Calculated properties

## tetragonal Sr₂TiTaO₆ in P4/mmm, no. 123
PBE results
density: 6.428 g/cm³
mean distance to the nearest neighbour: 2.148 Å
lattice constant a: 4.010 Å
lattice constant c: 8.033 Å
mean distance from the Ti site to its 6 nearest neighbours: 2.008 Å

## trigonal C₅Si₇ in P3m1, no. 156
PBEsol results
density: 3.034 g/cm³
mean distance to the nearest neighbour: 1.855 Å
lattice constant a: 3.124 Å
lattice constant c: 16.62 Å
mean distance from the C site to its 4 nearest neighbours: 1.883 Å

## CsCl-type FeAl, +2.4% biaxial strain parallel to (001)
PBE results
density: 5.665 g/cm³
mean distance to the nearest neighbour: 2.509 Å
shortest distance from Al to its first shell of neighbours: 2.509 Å
longest distance from Al to its first shell of neighbours: 2.509 Å
strain normal to the (001) plane: -2.456 %
measured: unstrained FeAl (Pm-3m): density 5.56 g/cm³

## Ga2PAs in R-3m
PBEsol results
density: 5.801 g/cm³
mean distance to the nearest neighbour: 2.567 Å
lattice constant a: 3.632 Å
lattice constant c: 18.45 Å
mean distance from the Ga site to its 6 nearest neighbours: 2.602 Å

## cubic Sb in Fm3̄m, no. 225
PBE results
density: 7.372 g/cm³
mean distance to the nearest neighbour: 3.385 Å
lattice constant a: 4.787 Å
mean distance from the Sb site to its 12 nearest neighbours: 3.385 Å
measured: a = 4.61 Å (diffraction); Sb (A7, R-3m): density 6.62 g/cm³

## orthorhombic Hg₃Cd₃STe₅ in Pmmm, no. 47
PBE results
density: 8.069 g/cm³
mean distance to the nearest neighbour: 2.946 Å
lattice constant a: 4.203 Å
lattice constant b: 6.133 Å
lattice constant c: 12.85 Å
mean distance from the Hg site to its 6 nearest neighbours: 3.023 Å

## A15 V₃Ga, +1.5% axial strain in the [001] direction
PBE results
density: 6.714 g/cm³
mean distance to the nearest neighbour: 2.441 Å
shortest distance from V to its first shell of neighbours: 2.331 Å
longest distance from V to its first shell of neighbours: 2.975 Å
mean transverse strain: -0.563 %
measured: unstrained V3Ga (Pm-3n): density 6.64 g/cm³ (x-ray lattice parameters)

## orthorhombic In₂GaSbAs₂ in Imm2, no. 44
PBE results
density: 5.324 g/cm³
mean distance to the nearest neighbour: 2.592 Å
lattice constant a: 4.383 Å
lattice constant b: 13.08 Å
lattice constant c: 6.214 Å
mean distance from the Sb site to its 4 nearest neighbours: 2.772 Å

## trigonal TaCrAl₁₀ in P312, no. 149
PBEsol results
density: 4.560 g/cm³
mean distance to the nearest neighbour: 2.715 Å
lattice constant a: 4.891 Å
lattice constant c: 8.837 Å
mean distance from the Cr site to its 12 nearest neighbours: 2.754 Å

## 4H-Ag in P63/mmc
LDA results
density: 11.19 g/cm³
mean distance to the nearest neighbour: 2.820 Å
lattice constant a: 2.820 Å
lattice constant c: 9.300 Å
mean distance from the Ag site to its 12 nearest neighbours: 2.829 Å
measured: a = 2.886, c = 10 Å (diffraction); Ag (phase not stated): density 10.5 g/cm³ (293 K, cubic)

## monoclinic Cu₂GeTe₃ in Cc, no. 9
PBEsol results
density: 6.158 g/cm³
mean distance to the nearest neighbour: 2.541 Å
lattice constant a: 7.257 Å
lattice constant b: 12.59 Å
lattice constant c: 7.293 Å
β of the conventional cell: 109.4 °
measured: Cu2GeTe3 (cubic, F-43m): density 6.11 g/cm³ (X-ray density from measured cell)

## tetragonal GeCO₄ in P4/nbm, no. 125
PBE results
density: 5.080 g/cm³
mean distance to the nearest neighbour: 1.543 Å
lattice constant a: 4.959 Å
lattice constant c: 3.952 Å
mean distance from the Ge site to its 8 nearest neighbours: 2.159 Å